Simulation summary

ScRhO3 [R-3, rhombohedral], without spin polarization by DFT-r2SCAN → computed E_g^dir 2.05 eV
Cu2MgI4 [P-3m1, trigonal] by DFT-HSE06 → computed E_g^dir 3.26 eV
silver copper sulfide [Cmcm, orthorhombic] by DFT-PBE → computed E_g^dir 0.25 eV [experimental value: AgCuS (room-temperature orthorhombic (beta), Cmc21): band gap 0.9 eV (optical diffuse reflectance)]
Li2CuGaP2 [I-42d, tetragonal] by DFT-HSE06 → computed E_g^dir 1.51 eV
CsWIF6 [R3m, rhombohedral] by DFT-HSE06 → computed E_g^dir 2.79 eV
sodium beryllate [Ibam, orthorhombic] by DFT-HSE06 → computed E_g^dir 5.74 eV
lithium hexafluoroplumbate [Fddd, orthorhombic] by DFT-HSE06 → computed E_g^dir 5.49 eV
RbPoF5 [I4mm, tetragonal] by DFT-HSE06 → computed E_g^dir 6.57 eV
RbVS2 [C2/c, monoclinic] by DFT-HSE06 → computed E_g^dir 1.80 eV
Na2PdH3 [P4/mmm, tetragonal] by DFT-HSE06 → computed E_g^dir 1.60 eV, density ρ 2.71 g/cm3, decomposition energy (negative if stable) 61 meV per atom
ThGeN3 [P21/c] by DFT-HSE06 → computed E_g^dir 1.62 eV
Tl3TaS4 [P-43m, cubic] by DFT-HSE06 → computed E_g^dir 4.14 eV [experimental value: Tl3TaS4 (I-43m): band gap 2.7 eV (optical absorption edge)]
MgAl2Se4 [P-3m1, trigonal] by HSEsol → computed E_g^dir 0.39 eV, density ρ 4.02 g/cm3
Rb4Tl4ZnTe5 [I-4, tetragonal] by r2SCAN+rVV10 → computed E_g^dir 1.77 eV
thorium oxyselenide [P4/nmm, tetragonal] by DFT-HSE06 → computed E_g^dir 1.57 eV [experimental value: band gap 1.65 eV (single crystal, single-crystal optical absorption)]
phosphorus triiodide [P6_3, hexagonal] by DFT-HSE06 → computed E_g^dir 2.62 eV